Simulation summary

CuFeO$_{3}$ [R$\bar{3}$, no. 148] by r²SCAN+U → incompressibility 209 GPa
ZrTa$_{2}$B$_{6}$ [P6/mmm, no. 191] by r2SCAN meta-GGA → incompressibility 291 GPa
KTlSe3 [P21/c] by r2SCAN meta-GGA → average volume per atom 32.9 Å³/atom
Y$_{3}$Co$_{8}$Sn$_{4}$(10$\bar{1}$0) slab [P6$_{3}$mc, no. 186] by r2SCAN meta-GGA → surface energy 1.42 J/m2
HfTiO$_{4}$ [P$\bar{4}$2$_{1}$m, no. 113] by r2SCAN meta-GGA → formation enthalpy -3.52 eV per atom [measured: HfTiO4 (orthorhombic alpha-PbO2 type, disordered, Pbcn): formation enthalpy -2034 kJ/mol (powder, 298 K, oxide-melt solution calorimetry with tabulated oxide enthalpies)]
CaPd$_{3}$O$_{4}$ [Pm$\bar{3}$n, no. 223] by PBEsol+DMFT at 600 K → magnetic-ion character at the poorer band edge in DMFT, set to 0 if gapless or if a wide band determines the gap 0.00 %
Pb3Ti2O7 [I4/mmm] by r²SCAN+rVV10 → density 8.72 g cm⁻³, E$_{compound}$ − E$_{competing}$ phases 56 meV/atom, energy of cohesion 5.58 eV per atom
Mn$_{3}$Co$_{3}$Ga$_{2}$ [Pmmm, no. 47] by r2SCAN meta-GGA → formation enthalpy -0.21 eV per atom
FeGa [R$\bar{3}$m, no. 166] by r²SCAN with spin-orbit coupling in second variation → orbital moment m$_{L}$ of the most magnetic atom calculated with r²SCAN 0.063 μ_B
NiRh$_{4}$Si$_{2}$ [R$\bar{3}$m, no. 166], double counting: fixed, kelvin: 600 by r²SCAN+DMFT at 600 K with a fixed double counting, paramagnetic → DMFT bandgap E$_{g}$ in the PM phase 0.0 eV, effective mass enhancement from dynamical mean-field theory 1.46
CuPtF6 [P-1] by r²SCAN+U → formation enthalpy -1.68 eV per atom
AgZn$_{2}$GaSe$_{4}$ [I$\bar{4}$2m, no. 121] by r2SCAN meta-GGA → G-modulus 24 GPa, Young's modulus E 63 GPa
MnPt$_{7}$ [Fm$\bar{3}$m, no. 225] by r2SCAN meta-GGA → G-modulus 71 GPa, Young's modulus E 194 GPa
CdIn4Sb4Se [R3m] by r²SCAN+rVV10 → formation enthalpy -0.29 eV per atom
Ca2In [Pnma] by derived from the RPA on formation and cohesion (on r²SCAN's orbitals) → energy of formation of the compound per atom of calcium at the RPA level -0.54 eV
Na$_{6}$Ag$_{7}$ [R$\bar{3}$m, no. 166], compare: mixture by RPBE → V$_{RPBE}$ 24.16 Å³/atom, ΔE$_{f}$ (RPBE) -0.085 eV per atom